When Fe$_3$GaO$_6$ [R3, rhombohedral] (biaxial ε$_∥$ = -0.5%, (0001) plane) is calculated with mBJ, the largest on-site spin moment is 4.085 μ_B. We ran r2SCAN on F$_5$NiSc [Cmcm, orthorhombic] and found that its largest on-site spin moment is 1.790 μ_B. We ran PBEsol on MnZrO3 [R-3] (-0.8% uniaxial strain along [1-100]) and found that its largest on-site spin moment is 4.376 μ_B, its strain energy is 0.422 meV atom⁻¹ and its uniaxial tensile stress (negative in compression) is -1.283 GPa. We ran HSE06 on MnNd$_2$O$_4$ [Fmmm, orthorhombic] (constrained to the Nd$_2$CoO$_4$ lattice) and found that its largest on-site spin moment is 3.694 μ_B. When Ni$_6$O$_8$Sn [Cc, monoclinic] is calculated with PBE+U, the largest on-site spin moment is 1.730 μ_B. We ran r2SCAN on Li$_2$Mn$_3$O$_{10}$Y$_2$ [I4/mmm, tetragonal] and found that its largest on-site spin moment is 2.820 μ_B. We ran rVV10 on MoReTe$_4$ [P-6m2, hexagonal] (under 1.5 GPa pressure) and found that its largest on-site spin moment is 0.432 μ_B. Experiment gives NiF2 (P42/mnm) an ordered moment of 2 μB (rutile, for Ni). When rutile nickel difluoride [P4$_2$/mnm, tetragonal] is calculated with r2SCAN (remark: not the ground state), the largest on-site spin moment is 1.799 μ_B. When O$_6$Ti$_3$V [R3, rhombohedral] (ε_[11-20] = +2.25%, uniaxial) is calculated with PBEsol, the largest on-site spin moment is 1.597 μ_B, the strain energy is 3.220 meV atom⁻¹ and the uniaxial tensile stress (negative in compression) is 4.783 GPa. When Ni$_9$P$_5$Sr [P6$_3$/mmc, hexagonal] is calculated with PBE, the largest on-site spin moment is 0.000 μ_B. When CrF$_5$Zn [C2/c, monoclinic] is calculated with r2SCAN, the largest on-site spin moment is 2.860 μ_B. When a 2D form of CoCl$_2$ (cobalt dichloride) is calculated with PBE, the largest on-site spin moment is 2.510 μ_B. We ran PBE+U on B$_4$Cr$_3$LuO$_{12}$ [R32, rhombohedral] and found that its largest on-site spin moment is 2.940 μ_B. When O$_4$PtRb$_3$V [Cmcm, orthorhombic] is calculated with r2SCAN, the largest on-site spin moment is 1.690 μ_B. Experimentally, NaMnO2 (C2/m) has an ordered moment of 2.92 μB (for Mn, neutron powder diffraction). We ran rSCAN on monoclinic sodium manganese(III) oxide and found that its largest on-site spin moment is 3.660 μ_B. When rhombohedral BiFe2AlO6 [R3] is calculated with mBJ, the largest on-site spin moment is 4.039 μ_B.